DFT results

crystal  symmetry  case  functional  result  measured
Hf2Ti2SSe7  P3m1  +1% (0001) biaxial strain  r2SCAN+D3(BJ)  calculated minimum vertical band gap 0.355 eV  -
BaHfSe3  R-3c  -  SOGGA11-X  calculated minimum vertical band gap 3.019 eV  -
hexagonal lithium peroxide  -  +1% (11-20) biaxial strain  LDA  calculated minimum vertical band gap 2.060 eV  unstrained LiO (P63/mmc): optical gap = 3.0 eV (powder, 295 K, UV/Vis diffuse reflectance)
ZnIn4N4S  R3m  +2% (0001) biaxial strain  HSE06  calculated minimum vertical band gap 0.416 eV  -
K2AuCuTe2  P-6m2  -  PBE0-1/3  calculated minimum vertical band gap 1.566 eV  -
ZnO (zinc oxide)  P3m1  +2.4% (0001) biaxial strain  GLLB-SC  calculated minimum vertical band gap 2.163 eV  unstrained ZnO (wurtzite, P63mc): band gap = 3.2 eV
BaAl2S2Se2  Cccm  -  HSE06  calculated minimum vertical band gap 4.353 eV  -
RbK3Zn2As2H2  Pm  uniaxially strained by -2.4% along [001]  evGW@r2SCAN  calculated minimum vertical band gap 3.441 eV  -
sphalerite zinc telluride  -  -  HSE06  calculated minimum vertical band gap 2.235 eV  band gap = 2.3 eV (zincblende)
NS2O  P-1  pressure: 4 GPa  HSE06+D3(BJ)  calculated minimum vertical band gap 3.113 eV  -
AlBN2  P-4m2  -1% (001) biaxial strain  HSE06  calculated minimum vertical band gap 4.546 eV  -
Sr3Sc2Cu2O5S2  I4/mmm  -  HSE06  calculated minimum vertical band gap 3.046 eV  optical gap = 3.1 eV (polycrystal, direct, bulk sample)
GaAlTeS  P3m1  -  HSE06+D3(BJ)  calculated minimum vertical band gap 1.629 eV  -
NaSnIrH6  P3m1  -  HSE06  calculated minimum vertical band gap 2.699 eV  -
Cu3TaS3Te  R3m  -  GW (G0W0@HSE06)  calculated minimum vertical band gap 3.320 eV  -
Cd2MgS2Te  P3m1  -  PBEsol+D3  calculated minimum vertical band gap 0.234 eV  -
RbSrCO3F  P-6m2  +1% (10-10) biaxial strain  PBEsol  calculated minimum vertical band gap 4.194 eV  -
MgZnO2  P-6m2  -  LMBJ  calculated minimum vertical band gap 4.022 eV  MgZnO2 (alloy, P63mc): band gap = 4.5 eV (film)
Cd2Mg3S2Te3  R3m  -  HSE06  calculated minimum vertical band gap 1.492 eV  -
Ga2BP3  Cmc21  under uniaxial strain of +1.5% in the [010] direction, other dimensions fixed  LDA  calculated minimum vertical band gap 1.196 eV  -
Ga4BAs5  I-4m2  uniaxially strained by -2% along [100]  optB88-vdW  calculated minimum vertical band gap 0.323 eV  -
ZrMnCoGe  F-43m  +3% biaxial strain in the (001) plane  B3LYP+SOC  calculated minimum vertical band gap 1.524 eV; strain energy Es 25.82 meV/atom; mean in-plane stress (negative in compression) 9.456 GPa  -
YBiO2I2  P4mm  -  GW (G0W0@r2SCAN)  calculated minimum vertical band gap 3.646 eV  -
In2STe2  I41md  -  HSE06  calculated minimum vertical band gap 1.856 eV  -
Li2ClBr  P-4m2  pressure: 0.5 GPa  HSE06  calculated minimum vertical band gap 6.371 eV  -
SrCa2Te3  P-3m1  -  r2SCAN  calculated minimum vertical band gap 2.945 eV  -
MgHgO2  R-3m  at 4 GPa  LDA  calculated minimum vertical band gap 2.245 eV  -
Cu2ZnSnS3Se  P1  -  evGW@r2SCAN  calculated minimum vertical band gap 0.613 eV  -
ZnSiAs2 (zinc silicon arsenide)  I-42d  lattice fixed to that of ZnSiP2  HSE06  calculated minimum vertical band gap 1.488 eV  unstrained ZnSiAs2 (I-42d): smallest direct gap = 2.12 eV (300 K, reflectance spectra)
BaMgZrSe4  P4/nbm  +0.8% (001) biaxial strain  HSE06  calculated minimum vertical band gap 3.398 eV; strain energy Es 0.635 meV/atom; mean in-plane stress (negative in compression) 0.385 GPa  -
NaLi3Se2  P-4m2  -  HSE06  calculated minimum vertical band gap 3.912 eV  -
LaYCu2S4  P-3m1  +1.5% biaxial strain in the (11-20) plane  TASK  calculated minimum vertical band gap 2.823 eV  -